Simulation summary

- TiRu<sub>2</sub>Ni in P4/mmm, no. 123: HSE06 calculated band gap 0.00 eV
- Zr2Cu2P3 in P-1, neutral P interstitial, 28-atom cell: r2SCAN largest shift of a host atom 2.000 Å
- Sc<sub>3</sub>CoAl<sub>3</sub>Sn<sub>2</sub> in P31m, no. 157, neutral C<sub>i</sub> defect, periodic cell with 27 atoms: r2SCAN density of states within about 0.4 eV of the Fermi level 0.409 states/eV per atom
- MnPt<sub>2</sub>Ni<sub>4</sub> in P-1, no. 2: PBEsol lattice constant a 2.664 Å, lattice constant b 4.463 Å, lattice constant c 7.551 Å, density 13.20 g/cm³, mean distance to the nearest neighbour 2.490 Å, mean distance from Mn to its 12 nearest neighbours 2.645 Å
- ZrTiN2 in I41/amd, (001) surface, 6.6 Å film: PBEsol density of states within about 0.2 eV of the Fermi level 0.433 states/eV per atom
- cobalt antimonate (10-11) surface in P-31m, no. 162, thickness t = 9.4 Å: PBEsol (remark: not the ground state) surface energy 0.89 J/m2
- GaAl2N3 in Cc: evGW@r2SCAN calculated band gap 5.06 eV; vs observed: GaAl2N3 (alloy, P63mc): band gap 4.87 eV (film, optical transmittance and reflectance)
- La4PdNi in P4/mcc, neutral La vacancy, 24-atom cell: HSE06 density of states within about 0.4 eV of the Fermi level 0.892 states/eV per atom
- V3B4 in Immm: MACE-MPA-0 (machine-learned potential) volume 8.6 Å³/atom; vs observed: volume 8.62 Å³/atom (295 K, diffraction)
- L12 NbRu<sub>3</sub> in Pm-3m, no. 221, Pd<sub>Nb</sub> defect, substituted fraction x = 1/8: r2SCAN (remark: doubtful) substitution energy 2.01 eV
- Rh<sub>2</sub>PtIn in P4/mmm, no. 123, neutral V<sub>Pt</sub> defect, periodic cell with 32 atoms: PBEsol density of states within about 0.4 eV of the Fermi level 0.961 states/eV per atom
- YTi2Co3 in P4/mmm, (110) surface, 4.2 Å film: r2SCAN+rVV10 calculated band gap 0.00 eV